DFT results

Crystal, Space group, expt., Functional, Remark, Mean atomic volume [Å³/atom]
ferruccite (sodium tetrafluoroborate), Cmcm, volume 12.11 Å³/atom (diffraction), r2SCANh, -, 11.6
calcium metavanadate, C2/m, -, HSE06, it relaxed far from the starting structure, 15.1